First-principles data

MS-PBEl gives ZrSi2 [Cmcm] an electronic density of states near the Fermi level (within about 0.2 eV) of 0.234 states/eV per atom.
r²SCAN+SOC predicts that orthorhombic Ta₃Ti₂W [Cmmm] has an electronic density of states near the Fermi level (within about 0.2 eV) of 1.202 states/eV per atom.
LAK gives Al (under uniaxial strain of -3.6% in the [111] direction, other dimensions fixed) an electronic density of states near the Fermi level (within about 0.2 eV) of 0.323 states/eV per atom, an avg. Fermi velocity v_F of 15.82 10⁵ m/s, an unscreened plasma energy averaged over polarisation directions of 12.45 eV, a basal-plane Drude plasma energy ħω_p of 12.62 eV, an intraband plasma frequency ω_p (E ∥ c) of 12.10 eV and a direction-averaged resistivity scaling figure of merit (ρ_0λ) of 5.419 10⁻¹⁶ Ω m². In the lab, unstrained Al (Fm-3m) shows a plasma energy of 14.98 eV, a plasma energy of 14.8 eV and a product of resistivity and mean free path of 7.6 10⁻¹⁶ Ω m² (single crystal, by Fuchs' model, residual resistivity against thickness).
AM05 gives hexagonal BaSbSi [P6̄m2] (constrained to the BaGeSi lattice) an electronic density of states near the Fermi level (within about 0.2 eV) of 0.507 states/eV per atom.
DFT-PBEsol gives tetragonal Zr₂N [P4₂/mnm] an electronic density of states near the Fermi level (within about 0.2 eV) of 0.522 states/eV per atom, an unscreened plasma energy averaged over polarisation directions of 4.056 eV, a basal-plane Drude plasma energy ħω_p of 3.347 eV, an intraband plasma frequency ω_p (E ∥ c) of 5.192 eV, a direction-averaged resistivity scaling figure of merit (ρ_0λ) of 13.86 10⁻¹⁶ Ω m² and a ρ_0λ within the basal plane of 20.34 10⁻¹⁶ Ω m².
DFT-r2SCAN predicts that NbAgCu4 [F-43m] (on the lattice of NbRuCu4) has an electronic density of states near the Fermi level (within about 0.2 eV) of 0.429 states/eV per atom.
DFT-HSE06 predicts that trigonal InCdVBr₆ [P312] has an electronic density of states near the Fermi level (within about 0.2 eV) of 0.092 states/eV per atom, a spin polarisation near the Fermi level of -70.01 % and a highest spin magnetic moment among all atomic sites of 2.639 Bohr magnetons.
DFT-r2SCAN predicts that Zr4CuGaC2 [P-6m2] (on the lattice of Ti4CuGaC2) has an electronic density of states near the Fermi level (within about 0.2 eV) of 0.397 states/eV per atom.
r²SCAN+D3(BJ) gives monoclinic Ga₂Al₂N₃Sb [C2] an electronic density of states near the Fermi level (within about 0.2 eV) of 0.034 states/eV per atom.
DFT-HSE06 gives orthorhombic TiMoCSi [Pmm2] an electronic density of states near the Fermi level (within about 0.2 eV) of 0.345 states/eV per atom.
DFT-r2SCAN gives tetragonal Cr₂Mn₃Al [P4/mmm] ((001) in-plane biaxial strain of +1.5%) an electronic density of states near the Fermi level (within about 0.2 eV) of 0.491 states/eV per atom, a strain energy per atom of 8.185 meV per atom and an avg. in-plane stress (+ = tension) of 7.638 GPa.
mBEEF predicts that Fe2InGe [Fm-3m] (remark: not the ground state) has an electronic density of states near the Fermi level (within about 0.2 eV) of 0.951 states/eV per atom, an avg. Fermi velocity v_F of 2.917 10⁵ m/s, a spin polarisation near the Fermi level of -75.82 % and a highest spin magnetic moment among all atomic sites of 2.389 Bohr magnetons.
DFT-PBEsol predicts that tetragonal Tl₄GeSb₂Te [I4̄2m] has an electronic density of states near the Fermi level (within about 0.2 eV) of 0.098 states/eV per atom, a G_Hill of 14.15 GPa, an aggregate Young's modulus Y (VRH) of 37.40 GPa, a C11 of 46.42 GPa, a C12 of 29.27 GPa and a C13 of 28.89 GPa.
DFT-r2SCAN predicts that tetragonal RbF₂ [I4/mmm] has an electronic density of states near the Fermi level (within about 0.2 eV) of 1.406 states/eV per atom and an avg. Fermi velocity v_F of 1.182 10⁵ m/s.
DFT-r2SCAN gives cubic La₃YO [Pm3̄m] (at 0.5 gigapascals) an electronic density of states near the Fermi level (within about 0.2 eV) of 0.787 states/eV per atom.
DFT-PBEsol predicts that tetragonal ZrTa₃Ge₂ [I4mm] has an electronic density of states near the Fermi level (within about 0.2 eV) of 0.365 states/eV per atom, a G_Hill of 66.38 GPa, an aggregate Young's modulus Y (VRH) of 177.3 GPa, a C11 of 223.2 GPa, a C12 of 185.1 GPa and a C13 of 111.5 GPa.
SOGGA gives W2CuPt [P4/mmm] (remark: doubtful) an electronic density of states near the Fermi level (within about 0.2 eV) of 0.796 states/eV per atom and an avg. Fermi velocity v_F of 3.680 10⁵ m/s.
DFT-r2SCAN predicts that ScInCdAl [Pmmm] has an electronic density of states near the Fermi level (within about 0.2 eV) of 0.324 states/eV per atom.
WC gives trigonal BaCdCu₂P₂ [P3̄m1] an electronic density of states near the Fermi level (within about 0.2 eV) of 0.159 states/eV per atom.
DFT-HSE06 predicts that orthorhombic NbPt₂ [Immm] has an electronic density of states near the Fermi level (within about 0.2 eV) of 0.412 states/eV per atom and an avg. Fermi velocity v_F of 7.987 10⁵ m/s.
DFT-r2SCAN predicts that tetragonal CaPdNiP₂ [I4̄m2] has an electronic density of states near the Fermi level (within about 0.2 eV) of 0.413 states/eV per atom.
DFT-r2SCAN predicts that cubic Cu₃Ge [Pm3̄m] has an electronic density of states near the Fermi level (within about 0.2 eV) of 0.301 states/eV per atom, an avg. Fermi velocity v_F of 10.25 10⁵ m/s, a G_Hill of 50.03 GPa, an aggregate Young's modulus Y (VRH) of 134.3 GPa, a C11 of 193.2 GPa and a C12 of 116.7 GPa.
MN15-L predicts that orthorhombic MgZr₃N [Pmmm] has an electronic density of states near the Fermi level (within about 0.2 eV) of 0.540 states/eV per atom.
DFT-HSE06 gives cubic ZrNiCuAl [F4̄3m] ((001) in-plane biaxial strain of +0.75%) an electronic density of states near the Fermi level (within about 0.2 eV) of 0.284 states/eV per atom, an avg. Fermi velocity v_F of 5.074 10⁵ m/s, a strain energy per atom of 0.970 meV per atom and an avg. in-plane stress (+ = tension) of 1.443 GPa.
DFT-PBEsol predicts that tetragonal ZrWIr₆ [P4/mmm] has an electronic density of states near the Fermi level (within about 0.2 eV) of 0.385 states/eV per atom, a G_Hill of 215.8 GPa, an aggregate Young's modulus Y (VRH) of 533.5 GPa, a C11 of 636.7 GPa, a C12 of 132.2 GPa and a C13 of 231.7 GPa.
AM05 gives tetragonal Zr₂TiCu [P4/mmm] ((100) in-plane biaxial strain of +2%) an electronic density of states near the Fermi level (within about 0.2 eV) of 0.842 states/eV per atom and an avg. Fermi velocity v_F of 2.746 10⁵ m/s.
DFT-r2SCAN gives cubic ScZrRh₂ [Fm3̄m] an electronic density of states near the Fermi level (within about 0.2 eV) of 0.766 states/eV per atom, an avg. Fermi velocity v_F of 4.501 10⁵ m/s, an unscreened plasma energy averaged over polarisation directions of 5.663 eV and a direction-averaged resistivity scaling figure of merit (ρ_0λ) of 8.415 10⁻¹⁶ Ω m².
OFR2 predicts that orthorhombic TaPt₂ [Cmcm] (-1.5% uniaxial strain parallel to [100]) has an electronic density of states near the Fermi level (within about 0.2 eV) of 0.382 states/eV per atom, a strain energy per atom of 4.432 meV per atom and a stress along the uniaxial loading direction (positive for tension) of -6.125 GPa.
HSEsol+SOC gives tetragonal NiSi [P4/nmm] an electronic density of states near the Fermi level (within about 0.2 eV) of 0.207 states/eV per atom and an avg. Fermi velocity v_F of 7.489 10⁵ m/s.
DFT-r2SCAN predicts that trigonal SrAlZn₂Si₂ [P3̄m1] has an electronic density of states near the Fermi level (within about 0.2 eV) of 0.280 states/eV per atom, an unscreened plasma energy averaged over polarisation directions of 6.327 eV, a basal-plane Drude plasma energy ħω_p of 7.477 eV, an intraband plasma frequency ω_p (E ∥ c) of 2.879 eV, a direction-averaged resistivity scaling figure of merit (ρ_0λ) of 14.05 10⁻¹⁶ Ω m² and a ρ_0λ within the basal plane of 10.62 10⁻¹⁶ Ω m².
DFT-PBEsol gives hexagonal Ti₂PtPdGa₂ [P6̄m2] (at 8 gigapascals) an electronic density of states near the Fermi level (within about 0.2 eV) of 0.583 states/eV per atom.
HSEsol gives cubic Ca₃GaO [Pm3̄m] (+1.6% biaxial strain parallel to (001), zero out-of-plane strain) an electronic density of states near the Fermi level (within about 0.2 eV) of 0.519 states/eV per atom, a strain energy per atom of 4.686 meV per atom and an avg. in-plane stress (+ = tension) of 2.082 GPa.